Calculated properties

Li2In2SiSe6 [Cc] by r²SCAN+rVV10 → elastic stiffness C44 15.5 GPa, elastic stiffness C55 18.3 GPa, elastic stiffness C66 17.9 GPa, elastic stiffness C15 -3.5 GPa, elastic stiffness C25 -1.4 GPa, elastic stiffness C35 -2.5 GPa
CaAl4O7 [C2/c] by HSE → calculated smallest direct gap 5.83 eV, calculated E_g (with SOC) 5.83 eV
SrMg3Ir2 [P6/mmm], 193Ir Mössbauer parameters by r²SCAN → Ir isomer shift relative to Ir metal 0.52 mm/s
RbSb2F7 [P21/c] by r²SCAN+rVV10 → electron effective mass along c 0.78 m_0, b-axis electron effective mass 1.9 m_0
Co3Al4 [R-3m] by r²SCAN → plasma energy 3.20 eV, r.m.s. Fermi speed 2.68 ×10⁵ m/s, product of resistivity and mean free path 15.3 ×10⁻¹⁶ Ω m², minimum unscreened plasma frequency 2.48 eV, ω_p,max 3.51 eV, figure of merit ρλ along the optimal transport axis 13.0 ×10⁻¹⁶ Ω m²
Rh3Zn2Ge [P-3m1] by r²SCAN → ε_2 at 3 eV excluding the intraband (Drude) term 14, ε_2 at 5 eV excluding the intraband (Drude) term 5.3
Ta3Be2 [P4/mbm] by r²SCAN → density of states at the Fermi energy including spin-orbit interaction 0.73 per eV per atom, cohesion energy calculated with SO coupling 6.24 eV/atom
La2ZnSb4 [P-4m2] by r²SCAN+rVV10 → cell volume per atom 28.4 Å^3/atom
Sr2PdPtAl4 [Amm2] by r²SCAN → elastic stiffness C11 119 GPa, elastic stiffness C12 52.4 GPa, elastic stiffness C13 33.2 GPa, elastic stiffness C22 147 GPa, elastic stiffness C23 28.4 GPa, elastic stiffness C33 78.9 GPa
Ta3Ru4Ga [P4/mmm], 99Ru Mössbauer spectrum by r²SCAN → Ru isomer shift relative to Ru metal -0.17 mm/s, Ru quadrupole interaction eQV_zz 0.16 mm/s, principal component of the electric field gradient at the ruthenium site 2.02 ×10²¹ V/m², EFG asymmetry parameter η at the Ru site 0.15
ScSnTaO6 [P42nm] by r²SCAN → Pugh ratio (K/G) 2.08, compressional wave velocity 7.15 km/s, shear sound velocity 3.87 km/s, v_m 4.32 km/s, θ_D 562 K, κ_ph,min 1.6 W/mK
ScIr2Ga3 [Cmcm] by r²SCAN → formation energy per atom -0.64 eV/atom
low-temperature phase manganese bismuthide by r²SCAN → principal component of the electric field gradient at the manganese site -1.84 ×10²¹ V/m², EFG asymmetry parameter η at the Mn site 0.00, abs(C_Q) for Mn 14.7 MHz, frequency of the uppermost Mn NQR line 4.40 MHz, principal component of the electric field gradient at the bismuth site 4.43 ×10²¹ V/m², EFG asymmetry parameter η at the Bi site 0.00
Zn4P6N12Se [I-43m] by r²SCAN → principal component of the electric field gradient at the nitrogen site -5.80 ×10²¹ V/m², EFG asymmetry parameter η at the N site 0.82, abs(C_Q) for N 2.87 MHz, frequency of the uppermost N NQR line 2.73 MHz, principal component of the electric field gradient at the selenium site 0.00 ×10²¹ V/m²
(H3O)Ag(HSO4)2 [P21/c] by r²SCAN+rVV10 shifted to the HSE06 gap → n(0) 1.60, optical dielectric constant 2.56, index of refraction at 589 nm 1.61, long-wavelength birefringence 0.067, 589 nm birefringence 0.069, Abbe number 81
Y2Ir2Sn [Immm] by r²SCAN → cell volume per atom 21.5 Å^3/atom
Rb3Ac2BiSe6 [C2/m] by r²SCAN+rVV10 → mean atoms-in-molecules (AIM) charge on Rb 0.79 e, mean atoms-in-molecules (AIM) charge on Bi 1.20 e, mean atoms-in-molecules (AIM) charge on Ac 2.00 e, mean atoms-in-molecules (AIM) charge on Se -1.26 e
YAg2Ga [P63/mmc] by r²SCAN → elastic stiffness C11 134 GPa, elastic stiffness C12 80.9 GPa, elastic stiffness C13 56.7 GPa, elastic stiffness C33 137 GPa, elastic stiffness C44 28.6 GPa
Ca2Rh2ZnSn3 [Cm] by r²SCAN → cell volume per atom 21.4 Å^3/atom
Ba2La2CoW2O12 [R-3m] by r²SCAN+U → magnetisation μ_0M 0.14 T [observed: Ba2La2CoW2O12 (R-3): saturation moment per atom = 0.1158 μB (powder, 1.8 K, SQUID magnetisation)]
InAlIrO6 [P-31c] by r²SCAN → magnetization M 0.00 μB/atom
YSc2Ir9 [R-3m] by r²SCAN → density of states at the Fermi energy including spin-orbit interaction 0.98 per eV per atom, cohesion energy calculated with SO coupling 6.41 eV/atom
La8CoRu2 [C2/m], 99Ru Mössbauer parameters by r²SCAN → Ru isomer shift relative to Ru metal 0.18 mm/s, Ru quadrupole interaction eQV_zz -1.01 mm/s, principal component of the electric field gradient at the ruthenium site -13.0 ×10²¹ V/m², EFG asymmetry parameter η at the Ru site 0.08
NaGaO2 (sodium metagallate) [R-3m] by r²SCAN → shear modulus μ 84.5 GPa, Young's modulus E 210 GPa, Poisson's ratio 0.24, crystallographic density D_x 5.08 g/cm^3, bulk modulus 134 GPa, universal anisotropic index 0.27 [observed: NaGaO2 (β-NaFeO2 type, Pna21): density = 3.91 g/cm³]
Hg3MoSe2F6 [P-1] by r²SCAN+U → magnetisation μ_0M 0.10 T
C10H6CuN4NiS4 [P42/mmc] by r²SCAN+rVV10 → Néel transition temperature 8.3 K, MFA critical temperature T_c 13 K, Θ_CW -13 K, magnon energy bandwidth 6.9 meV, maximum magnon velocity 4.9 km/s, lowest magnon velocity 2.1 km/s
LiTl2CrF6 [Fm-3m] by r²SCAN+U → formation energy per atom -2.67 eV/atom
CaLaY2 [P4mm] by r²SCAN → principal component of the electric field gradient at the calcium site -0.58 ×10²¹ V/m², EFG asymmetry parameter η at the Ca site 0.00, abs(C_Q) for Ca 0.573 MHz, frequency of the uppermost Ca NQR line 0.123 MHz, principal component of the electric field gradient at the lanthanum site -2.46 ×10²¹ V/m², EFG asymmetry parameter η at the La site 0.00
La4BiNSe2 [Cmcm] by r²SCAN+rVV10 → reflectivity at 450 nm 32 %, reflectivity at 550 nm 30 %, reflectivity at 633 nm 27 %, reflectivity at 650 nm 27 %
Sr2PdIn2Sn4 [I4/mmm] by r²SCAN → reflectivity at 450 nm 64 %, reflectivity at 550 nm 66 %, reflectivity at 633 nm 65 %, reflectivity at 650 nm 64 %
Y4ScS7 [Cm] by r²SCAN → avg. Bader vol. (Y) 14.6 Å³, avg. Bader vol. (Sc) 10.6 Å³, avg. Bader vol. (S) 28.0 Å³
Ba8P3NCl4 [R-3m] by r²SCAN+rVV10 → minimum Ba–N interatomic distance 2.91 Å, minimum Ba–P interatomic distance 3.11 Å, minimum Ba–Cl interatomic distance 3.32 Å